First-principles data

Li2Sr2Mg2O5 [P-3m1] / HSE06@PBE / theoretical energy gap: 5.0 eV
InHgH2O2 [C2] / r²SCAN+D3(BJ) / theoretical energy gap: 0.0 eV
YSc3InN5 [I4mm] / LDA (remark: doubtful: the gap is so narrow that the bands may be crossed or inverted) / theoretical energy gap: 0.1 eV
Zn2As3I [C2/c], on the lattice of Hg2As3I / HSE06@PBE / theoretical energy gap: 1.3 eV
Co4HfZrSi4 [Cmmm], -3% uniaxial strain along [010] / PBE / theoretical energy gap: 0.0 eV
Cd6S2Se3Te [P31m] / LDA / theoretical energy gap: 0.6 eV
MnCoNiAl [P4mm], +2.25% shear strain between [110] and [001] / PBE / theoretical energy gap: 0.0 eV
Ag9InSnSb [P4mm] / PBE+D3(BJ) / theoretical energy gap: 0.0 eV
KNbCl6 [F-43m], +1.6% biaxial strain in the (001) plane / PBE+D3(BJ) / theoretical energy gap: 2.0 eV
SnZnS2 [R-3m], +3% uniaxial strain along [0001] / HSE06 / theoretical energy gap: 1.9 eV
H2CdO2 [P-3m1], -2.4% biaxial strain in the (0001) plane, other dimensions held / PBE+D3(BJ) / theoretical energy gap: 1.8 eV; vs expt.: H2CdO2 (P-3m1): band gap 4.45 eV (nanostructure, 40 nm, optical absorption)
Mg2Zn2SeTe3 [Fmm2] / HSE06@PBE / theoretical energy gap: 2.3 eV